Pb2ZnS3 [Immm] was studied in LAK, where its calculated minimum vertical band gap equals 1.877 eV.
Within GW (G₀W₀@r²SCAN), 4H-SnS2 [P63mc] is found to have a calculated minimum vertical band gap of 2.776 eV. As measured, SnS2 (CdI2 type, P-3m1) has a smallest direct gap of 2.88 eV (single crystal, forbidden direct transitions, optical absorption).
Cd2HgZnS4 [R3m] (+2% uniaxial strain along [1-100]) was studied in evGW0@r²SCAN, where its calculated minimum vertical band gap equals 1.508 eV.
Cs2SCl4IBr [I4mm] was studied in evGW@r²SCAN, where its calculated minimum vertical band gap equals 4.220 eV.
ZnMg2O3 [Cc] was studied in B1WC, where its calculated minimum vertical band gap equals 3.873 eV.
Within HSE06 hybrid DFT, ZnCd2SeTe2 [C222] is found to have a calculated minimum vertical band gap of 1.112 eV.
Within SCAN0, MgBaO2 [P4/nmm] (under 12 GPa pressure) is found to have a calculated minimum vertical band gap of 5.475 eV.
Within BEEF-vdW, LiRbBr2 [R-3m] is found to have a calculated minimum vertical band gap of 4.195 eV.
Within optB88-vdW, Cd5S3Te2 [I-4m2] (-0.75% [001] uniaxial strain) is found to have a calculated minimum vertical band gap of 0.355 eV.
Within HSE06 hybrid DFT, rock-salt yttrium nitride (-3% [001] uniaxial strain) is found to have a calculated minimum vertical band gap of 1.403 eV, a strain energy per atom of 13.88 meV atom⁻¹ and a σ_uniaxial (tensile > 0) of -10.74 GPa. As measured, unstrained YN (Fm-3m) has a smallest direct gap of 1.45 eV (powder, optical absorption edge).
SnSi7 [I-42m] ((001) plane strained biaxially by -3%) was studied in DFT-LDA (remark: doubtful: the gap is so narrow that the bands may be crossed or inverted), where its calculated minimum vertical band gap equals 0.603 eV.
anatase titanium dioxide (+0.8% [001] uniaxial strain) was studied in LMBJ, where its calculated minimum vertical band gap equals 3.668 eV. Measurements on unstrained TiO2 (anatase, I41/amd) find a smallest direct gap of 3.98 eV (experiment quoted from earlier work).
Within LC-ωPBE, ZnMoO4 [P2/c] is found to have a calculated minimum vertical band gap of 9.229 eV. As measured, it has a band gap of 3.22 eV (wolframite).
Within DD-r²SCANH, LaAt3 [Cmcm] is found to have a calculated minimum vertical band gap of 2.822 eV.
Within DFT-LDA, zirconium silicate [F-43m] (fixed TiSiO4 cell) is found to have a calculated minimum vertical band gap of 4.906 eV.
ZrGe5N8 [R-3m] was studied in AM05, where its calculated minimum vertical band gap equals 0.894 eV.
Ga2InAlAs3Sb [Amm2] ((001) plane strained biaxially by +3%) was studied in HSE06 hybrid DFT, where its calculated minimum vertical band gap equals 0.343 eV, its strain energy per atom equals 14.32 meV atom⁻¹ and its mean biaxial stress (tension positive) equals 2.888 GPa.
Tl6WO12 [R-3] was studied in HSE06 hybrid DFT, where its calculated minimum vertical band gap equals 1.372 eV.
Cd2PbRb2Te4 [C2/m] was studied in HISS, where its calculated minimum vertical band gap equals 2.254 eV and its hole effective mass m_h* harmonically averaged over directions equals 0.744 m_e.
AgNa4I5 [Immm] was studied in B3PW91, where its calculated minimum vertical band gap equals 3.934 eV.
Within HSEsol, PbZnS2 [Pmn21] (at 4 GPa) is found to have a calculated minimum vertical band gap of 2.137 eV.
γ-P3N5 [Imm2] (-3% uniaxial strain along [100], other dimensions held) was studied in r2SCAN meta-GGA, where its calculated minimum vertical band gap equals 3.958 eV.
Within DFT (PBEsol), CsKSe [P4/nmm] is found to have a calculated minimum vertical band gap of 2.055 eV.
CsKAuP [P21/m] (at 2 GPa) was studied in PBEsol+D3(BJ), where its calculated minimum vertical band gap equals 0.780 eV.